## Ag2Cu7 [Immm]
GGA-PBEsol results
average volume per atom: 12.6 Å3/atom

## FeCo3Al2 [P4/mmm]
GGA-PBEsol results
net magnetization: 0.85 μB/atom

## Sr3BiO6 [R-3], uniaxial strain ε = -1% along [0001]
r²SCAN results
remark: doubtful: the average over energy may be far from the value at the Fermi level itself, and can even change the other way
density of states N(E) averaged over approximately EF ± 0.2 eV: 1.224 states/eV per atom

## 21H-SiC [P3m1], +2% biaxial strain in the (0001) plane
PBEsol+D3(BJ) results
mh* (harmonic average over directions): 0.577 m0
expt.: unstrained SiC (phase not stated): hole mass 1 m_e (mean value)

## LuInC3N6 [R3]
MACE-MPA-0 (machine-learned potential) results
bulk modulus K: 92 GPa

## Sn2Hg2SeTe3 [Cmmm]
PET-OMAD-S (machine-learned potential) results
remark: without LO-TO splitting
highest-frequency Γ mode without LO–TO splitting: 124 cm^-1

## MgLa2TiO6 [R-3]
GGA-PBEsol results
average volume per atom: 12.0 Å3/atom
expt.: MgLa2TiO6 (P21/c): volume 12.10 Å³/atom (diffraction)

## C4H5N2O3P [P21/c], under 3 GPa
HSE06+D3(BJ) results
remark: doubtful
mh* (harmonic average over directions): 2.587 m0

## Ca2HFBr2 [P-4m2]
HSE06+BSE results
lowest direct exciton binding energy: 0.820 eV
EX (lowest bright state): 4.783 eV
index of refraction n at a wavelength of 589 nm accounting for electron-hole attraction: 1.922

## LuCoC2 [P4/nmm]
PBEsol+DMFT results
largest long-lived d-shell local moment in the paramagnetic state: 0.073 Bohr magnetons
highest instantaneous on-site magnetic moment of the d electrons: 1.425 Bohr magnetons
m*/m_band: 1.179

## BaLaS2F [P4/nmm]
PET-MAD-S 1.6+D3(BJ) (machine-learned potential) results
formation enthalpy: -3.05 eV/atom

## Au2Ge [Fm-3m]
OFR2 results
average volume per atom: 19.0 Å3/atom

## TiZr2S5Se [Cm]
HSE06+D3 results
average volume per atom: 22.5 Å3/atom

## ordered Sr0.5Ca0.5O [R-3m], biaxially strained by +2% in the (0001) plane, cell otherwise fixed
HSE06 results
me*: 0.54 m0

## UAuSb2 [P4/nmm], biaxial ε∥ = +1%, (001) plane
GGA-PBEsol results
net magnetization: 0.00 μB/atom
expt.: unstrained UAuSb2 (P4/nmm): saturation moment per atom 0.2 μB (1.9 K, spontaneous magnetization)

## CoPt2Zn [P4mm], constrained to the CoNi2Zn lattice
GGA-PBEsol results
nearest-neighbor distance averaged over all atoms: 2.397 Å
Pt-site bond length averaged over the 12 nearest neighbours: 2.552 Å